Formula; Space group; System; Method; Result; measured
ordered HfZr0.5Ti0.5N; Amm2; -; r2SCAN; "lattice constant a 3.211 Å; lattice constant b 7.532 Å; lattice constant c 7.339 Å; density 9.807 g/cm³; mean distance to the nearest neighbour 2.166 Å; mean distance from Ti to its 3 nearest neighbours 2.102 Å"; -
SrNiGa3; I4mm; -; HSE06; calculated band gap 0.00 eV; -
Sn3Ge8Si; P3m1; -; GFN1-xTB (tight binding); bulk modulus 66 GPa; -
ScMnNiPt; F-43m; in the ScMnRhPt lattice; PBEsol; "density of states within about 0.2 eV of the Fermi level 0.669 states/eV per atom; mean Fermi velocity 4.771 10⁵ m/s; spin polarisation near the Fermi level -18.47 %; largest spin moment on one atom 3.881 μB"; -
ScCoC2; Amm2; -; PBEsol; phonon-limited resistivity at 300 K 30.2 μΩ cm; -
BaCuIn5; P4/mmm; -; AM05; energy of formation -0.16 eV/atom; -
K3AgC4N4; R3c; -; r2SCAN+D3(BJ)-ATM; mean electron mass 3.31 m_e; -
TaPt2; Cmcm; -; r2SCAN; volume 16.1 Å³/atom; volume = 15.90 Å³/atom (diffraction)
MgPd2O3; C2/m; on the lattice of MgNi2O3; r2SCAN; "density of states within about 0.4 eV of the Fermi level 0.390 states/eV per atom; highest zone-centre vibration of the computed cell 592.4 cm⁻¹"; -
KAgZrF6; P312; -; HSE06; calculated band gap 5.41 eV; -
TaIrPtZn; I-4m2; -; HSE06; density of states within about 0.4 eV of the Fermi level 0.131 states/eV per atom; -
LiLu2RuO6; P21/c; -; BLYP; net moment 0.30 μB/atom; -